DFT results

Crystal, Symmetry, System, Theory, Remark, Result, measured
tetragonal TiTaAl6, #123, -, PET-MAD-S 1.6 (machine-learned potential), -, volume 15.6 Å³/atom, -
monoclinic SbScSe2Te, #8, -, r²SCAN+D3(BJ), -, mean distance from the Sc site to its 5 nearest neighbours 2.755 Å, -
rhombohedral boron nitride, -, +2% axial strain in the [11-20] direction, DFT-LDA, -, theoretical smallest direct gap 4.488 eV, "BN (hexagonal (h-BN), P63/mmc): smallest direct gap = 6.45 eV (film, doped, 300 K, photocurrent excitation spectroscopy)"
rhombohedral Al2B4N5As, #146, -, DFT (PBEsol), without LO-TO splitting, highest zone-center phonon frequency 1182 cm-1, -
Sc3Ag2Zn, P4/mmm, -, MACE-MPA-0 (machine-learned potential), -, shear modulus (Hill average) 34.26 GPa; Young's modulus (Hill average) 88.06 GPa; elastic constant C11 92.23 GPa; elastic constant C12 54.17 GPa; elastic constant C13 56.05 GPa; elastic constant C33 98.54 GPa, -
rhombohedral Nb (niobium), #166, -, DFT (PBEsol), -, density 8.804 g/cm³; mean distance to the nearest neighbour 2.776 Å; lattice constant a 4.676 Å; lattice constant c 2.776 Å; mean distance from the Nb site to its 8 nearest neighbours 2.834 Å, Nb (Im-3m): density = 8.57 g/cm³ (at STP)
triclinic TaN2F4, #2, -3% axial strain in the [001] direction, rVV10, -, lattice constant a 3.447 Å; lattice constant b 4.646 Å; lattice constant c 7.217 Å; density 4.100 g/cm³; mean distance to the nearest neighbour 1.726 Å; shortest distance from N to its first shell of neighbours 1.104 Å, -
tetragonal La2Lu4CuAg, #107, -, HSE06 hybrid DFT, -, formation energy -0.07 eV/atom, -
Pt2CuZn5, I4/mmm, -, HSE06 hybrid DFT, -, formation energy -0.43 eV/atom, -
trigonal CrTiSi3C5, #156, (0001) plane strained biaxially by -0.5%, DFT (PBEsol), -, net magnetic moment 0.20 μB/atom, -
tetragonal Pt2Cu5Ni, #139, (100) plane strained biaxially by -2%, r²SCAN+SOC, -, "energy relative to the unstrained cell 9.849 meV/atom; mean in-plane stress, positive in tension -6.343 GPa", -
InGaAl2P4, Cm, -1.5% biaxial strain in the (001) plane, r2SCAN meta-GGA, without LO-TO splitting, highest zone-center phonon frequency 456 cm-1, -
orthorhombic Cd5S3SeTe, #44, -, EV93, -, theoretical band gap 1.15 eV, -
monoclinic Ag2SnSeSTe, #9, -, mBJ, -, mean electron effective mass 0.15 m_e, -
tetragonal NbRuCo2, #123, under +1.5% shear between [001] and [110], HSE06 hybrid DFT, -, lowest optical phonon at the zone centre (negative if imaginary) 178.1 cm⁻¹, -
trigonal BaSr2ZrAl2O9, #164, (0001) plane strained biaxially by -1%, r2SCAN meta-GGA, -, "density of states within about 0.4 eV of the Fermi level 0.617 states/eV per atom; energy relative to the unstrained cell 2.406 meV/atom; mean in-plane stress, positive in tension -3.158 GPa", -